Simulation summary

crystal & space group & system & observed & method & remark & result \\
\hline
ordered CsI0.5Br0.5 & Fm-3m & under biaxial strain of -1.6% in the (001) plane & - & DFT (PBEsol) & - & mass per unit volume 4.730 g/cm^3; mean nearest-neighbor separation 3.778 Å; minimum first-shell distance around I 3.778 Å; largest I–ligand distance in the first coordination shell 3.778 Å; εzz (z normal to the (001) plane) 0.954 % \\
ordered Hf0.25Zr0.75Se2 & P-43m & - & - & TASK & - & conduction-band effective mass 0.56 m_0 \\
CaB2PtO6 & R-3 & - & - & DFT (PBE) & - & V/N 11.0 Å³/atom \\
Mg2Sn2Se3S & I4/mmm & at 1 GPa & - & DFT (r2SCAN) & - & lattice parameter a 5.731 Å; unit cell dimension c 11.31 Å; mass per unit volume 4.960 g/cm^3; mean nearest-neighbor separation 2.808 Å; avg. NN distance at the Mg site (6 neighbors) 2.853 Å \\
delta-AuSn & - & applied [0001]–[11-20] shear of +3% & - & DFT (PBEsol) & - & mean nearest-neighbor separation 2.800 Å; minimum first-shell distance around Au 2.771 Å; largest Au–ligand distance in the first coordination shell 2.893 Å \\
BaMoSb2 & I4/mmm & - & - & DFT (PBEsol) & - & E_f -0.38 eV/atom \\
Co3Ni5B4 & Amm2 & - & - & DFT (PBE) & - & average DOS within approximately ±0.4 eV of the Fermi level 0.891 states/eV per atom; spin polarization near the Fermi level -29.23 %; maximum local spin moment 0.741 μ_B \\
Ag2S & Cmcm & -1.5% uniaxial strain along [100] & unstrained Ag2S (P21/c): volume = 17.97 Å³/atom (diffraction) & MACE-MPA-0+D3(BJ) (machine-learned potential) & doubtful: it relaxed to a cell whose proportions differ from the given one's by over 8% & V/N 19.1 Å³/atom \\
Ni2CN & P4/mmm & - & - & PET-OMat-S (machine-learned potential) & - & elastic stiffness coefficient c44 59.17 GPa; Voigt-Reuss-Hill Poisson ratio ν_VRH 0.384; longitudinal sound speed in the polycrystalline material 6.763 km s⁻¹; polycrystalline transverse sound velocity 2.934 km s⁻¹; θD from elastic constants 485.4 K \\
RuNiCu2 & Cm & -2% biaxial strain in the (100) plane & - & DFT (PBE) & - & total magnetic moment per atom 0.09 μ_B/atom \\
GaAs & P63/mmc & - & GaAs (F-43m): shear modulus = 46.6 GPa, Young's modulus = 116 GPa, Poisson's ratio = 0.24, longitudinal speed of sound = 5.24 km/s, transverse speed of sound = 3.35 km/s (300 K) & SevenNet-0 (machine-learned potential) & - & Voigt–Reuss–Hill shear modulus 5.38 GPa; VRH-averaged elastic modulus E 15.70 GPa; energy difference ΔE with respect to the zincblende phase 326.9 meV/atom; Voigt-Reuss-Hill Poisson ratio ν_VRH 0.459; longitudinal sound speed in the polycrystalline material 3.426 km s⁻¹; polycrystalline transverse sound velocity 0.942 km s⁻¹ \\
Fe3CoTe4 & P-4m2 & under biaxial strain of +3% in the (001) plane & - & rev-vdW-DF2 & - & computed energy band gap 0.00 eV \\